Formula; Space group; Method; Volume per atom [A^3/atom]; experiment
cubic Nb (niobium); #225; DFT-PBE; 18.7; Nb (Im-3m): volume = 17.98 Å³/atom (diffraction)
monoclinic NiMn₃Te₄; #12; DFT (LDA); 18.0; -